Simulation summary

r²SCAN predicts that rock salt AlN with Zn on 25% of the cation sites and Ti on 25% of the cation sites (stress-free, one quasi-random Al24Zn12Ti12N48 cell) (remark: not checked against measurements) has a lattice constant a of 4.172 Å.
LDA predicts that halite-type GaN with erbium replacing 16.7% of the host cations (fully relaxed Ga40Er8N48 supercell, one special quasi-random structure) (remark: not checked against measurements) has a lattice constant a of 4.362 Å.
r2SCAN+rVV10 predicts that layered hexagonal GaN, held flat (in-plane cell vectors of the wurtzite phase's (0001) plane scaled by +3% biaxial strain) (remark: not checked against measurements) has a lattice constant a of 3.272 Å and a lattice constant c of 4.775 Å.
r2SCAN+rVV10 gives polar orthorhombic (Pca21) HfO2 with Gd on 12.5% of the cation sites and Nb on 12.5% of the cation sites (stress-free, one quasi-random Hf24Gd4Nb4O64 cell) (remark: not checked against measurements) a lattice constant a of 5.261 Å, a lattice constant b of 5.054 Å and a lattice constant c of 5.080 Å.
r²SCAN predicts that HfO2 in the polar orthorhombic Pca2_1 structure with Al replacing 3.12% and Sc replacing 3.12% of the cations, charge-balanced by vacancies on 1.56% of the O sites (fully relaxed Hf30AlScO63 supercell, one special quasi-random structure) (remark: not checked against measurements) has a lattice constant a of 5.243 Å, a lattice constant b of 5.024 Å and a lattice constant c of 5.050 Å.
r2SCAN+rVV10 gives h-BN-like AlN with 16.7% Sc substitution on the cation sublattice, layers constrained to be planar (wz (0001) in-plane lattice, ε∥ = -3%, 1 SQS, Al40Sc8N48) (remark: not checked against measurements) a lattice constant a of 3.085 Å and a lattice constant c of 4.622 Å.
GGA-PBEsol gives zinc blende GaN co-doped with 16.7% Sr and 16.7% Zr on the cation sites (fully relaxed Ga32Sr8Zr8N48 supercell, one special quasi-random structure) (remark: not checked against measurements) a lattice constant a of 4.736 Å.
r²SCAN predicts that lanthanum rhodium silicide (LaRhSi3) (I4mm) has a lattice constant a of 4.272 Å and a lattice constant c of 9.868 Å. Measurements on LaRhSi3 (I4mm) find a = 4.269, c = 9.836 Å (BaNiSn3-type tetragonal, 300 K, powder X-ray diffraction).
RPBE predicts that B2 MgAg has a lattice constant a of 3.380 Å. In the lab, it shows a = 3.305 Å (CsCl type (B2)).
r²SCAN gives layered hexagonal (held flat) Al0.67Sc0.33N with P on 8.33% of the anion sites (fully relaxed Al32Sc16P4N44 supercell, one special quasi-random structure) (remark: not checked against measurements) a lattice constant a of 3.478 Å and a lattice constant c of 4.441 Å.
LDA predicts that h-BN-like GaN with 4.17% Gd substitution on the cation sublattice, layers constrained to be planar (fully relaxed Ga46Gd2N48 supercell, one special quasi-random structure) (remark: not checked against measurements) has a lattice constant a of 3.311 Å and a lattice constant c of 4.674 Å.
HSE gives polar orthorhombic (Pca21) HfO2 with Ba on 3.12% of the cation sites and Nb on 6.25% of the cation sites (stress-free, one quasi-random Hf29Nb2BaO64 cell) (remark: not checked against measurements) a lattice constant a of 5.267 Å, a lattice constant b of 5.051 Å and a lattice constant c of 5.083 Å.
r²SCAN gives In-doped wurtzite ZnO with In on 12.5% of cation sites and charge-compensating vacancies on 6.25% of cation sites (fully relaxed Zn39In6O48 supercell, one special quasi-random structure) (remark: not checked against measurements) a lattice constant a of 3.295 Å and a lattice constant c of 5.154 Å.
LDA predicts that rutile TiO2 with 1 Ti replaced by Al and 1 interstitial hydrogen in a supercell of 8 formula units (most stable configuration found, cell and ions fully relaxed, P1 symmetry, ideal rutile axes (a ≤ b)) (remark: not checked against measurements) has a lattice constant a of 4.464 Å, a lattice constant b of 4.615 Å, a lattice constant c of 2.913 Å, a volume per formula unit of 30.01 Å³ and a largest deviation of a cell angle from 90° of 0.7 degrees.
GGA-PBEsol gives Al-substituted rutile TiO2 (8-f.u. supercell, 2 Al_Ti, 1 oxygen vacancy) (lowest-energy configuration found, (101) film under +1% biaxial strain, space group P1, ideal rutile axes) (remark: not checked against measurements) a lattice constant a of 4.575 Å, a lattice constant b of 4.594 Å, a lattice constant c of 2.941 Å, a volume per formula unit of 30.89 Å³ and a largest deviation of a cell angle from 90° of 2.0 degrees.
GGA-PBEsol gives Be-doped zincblende GaN (6.25% cation substitution) with charge-compensating vacancies on 2.08% of the N sites (fully relaxed Ga45Be3N47 supercell, one special quasi-random structure) (remark: not checked against measurements) a lattice constant a of 4.479 Å.
LDA predicts that yttrium-doped zinc blende Al0.83Sc0.17N, 16.7 at.% on the cation sublattice (fully relaxed Al32Sc8Y8N48 supercell, one special quasi-random structure) (remark: not checked against measurements) has a lattice constant a of 4.557 Å.
r2SCAN+rVV10 predicts that rutile TiO2 ((111) film at 0% biaxial strain, space group P42/mnm, the ideal rutile cell's axes a ≤ b) (remark: not checked against measurements) has a lattice constant a of 4.584 Å, a lattice constant b of 4.584 Å, a lattice constant c of 2.951 Å and a volume per formula unit of 31.00 Å³.
LDA gives layered hexagonal (held flat) ZnO with Mg on 4.17% of the cation sites (stress-free, one quasi-random Zn46Mg2O48 cell) (remark: not checked against measurements) a lattice constant a of 3.375 Å and a lattice constant c of 4.407 Å.
r2SCAN+rVV10 predicts that Mg and Hf co-doped wurtzite AlN (16.7% and 16.7% of cation sites, respectively) ((0001) film, in-plane biaxial strain 0%, a single quasi-random Al32Mg8Hf8N48 configuration) (remark: not checked against measurements) has a lattice constant a of 3.236 Å and a lattice constant c of 5.032 Å.
GGA-PBEsol predicts that polar orthorhombic (Pca21) ZrO2 with Be on 3.12% of the cation sites and compensating vacancies on 1.56% of the O sites ((111) film, in-plane biaxial strain -2%, a single quasi-random Zr31BeO63 configuration) (remark: not checked against measurements) has a lattice constant a of 5.214 Å, a lattice constant b of 5.030 Å and a lattice constant c of 5.019 Å.
r²SCAN predicts that polar orthorhombic (Pca21) Hf0.5Zr0.5O2 with Er on 6.25% of the cation sites and compensating vacancies on 1.56% of the O sites ((001) film, in-plane biaxial strain 0%, a single quasi-random Hf15Zr15Er2O63 configuration) (remark: not checked against measurements) has a lattice constant a of 5.277 Å, a lattice constant b of 5.065 Å and a lattice constant c of 5.105 Å.
GGA-PBEsol gives polar orthorhombic (Pca21) Hf0.5Zr0.5O2 with Ce on 6.25% of the cation sites ((111) film at +3% biaxial strain, one quasi-random Hf15Zr15Ce2O64 cell) (remark: not checked against measurements) a lattice constant a of 5.328 Å, a lattice constant b of 5.131 Å and a lattice constant c of 5.132 Å.
GGA-PBEsol predicts that the ferroelectric orthorhombic phase of HfO2 with 25% Zr on cation sites, the dopants filling neighbouring cation layers perpendicular to [100] one after another (variable-cell relaxation to zero stress, Hf24Zr8O64 supercell) has a lattice constant a of 5.235 Å, a lattice constant b of 5.026 Å and a lattice constant c of 5.048 Å.